First-principles data

## Nb4Ta5 (I4/mmm, no. 139), +1.5% strain applied along the [001] axis
PET-MAD-S 1.6 (machine-learned potential) results
volume per atom: 18 A^3/atom

## marcasite ferrous disulfide (Pnnm, no. 58)
r²SCAN results
length of lattice vector a: 4.428 Å
unit cell dimension b: 5.401 Å
lattice parameter c: 3.380 Å
calculated density: 4.929 g/cc
mean distance to the closest neighbouring atom: 2.213 Å
observed: a = 4.447, b = 5.429, c = 3.385 Å (marcasite, single crystal, 160 K, Pnnm setting, single-crystal X-ray diffraction, on the paper's own axes), density = 4.92 g/cm³ (orthorhombic)

## Al5FeV2 (Cmmm, no. 65), 10 GPa
PBEsol results
net magnetization: 0.5 μB per atom

## CoRuTa (P6_3/mmc, no. 194)
PET-OMat-S (machine-learned potential) results
min. optical phonon freq. at Γ (imag. as negative): 82.24 1/cm

## RhAuCu4 (Pmmm), +3% biaxial strain in the (001) plane
LDA results
DOS within ~0.2 eV of E_F: 0.728 states/eV per atom

## TaPtS4 (P2/m)
rVV10 results
remark: without LO-TO splitting
ω_max(Γ): 334 1/cm

## Ge4Ti2Y (Immm, no. 71)
HISS+SOC results
DOS within ~0.2 eV of E_F: 0.360 states/eV per atom

## pyrite-type cobalt phosphosulphide
r²SCAN results
Poisson's ratio (Voigt–Reuss–Hill average): 0.162
longitudinal wave velocity of the polycrystalline aggregate: 8.191 km s⁻¹
isotropic aggregate V_S: 5.203 km s⁻¹
elastic Debye temperature θ_D: 722.0 K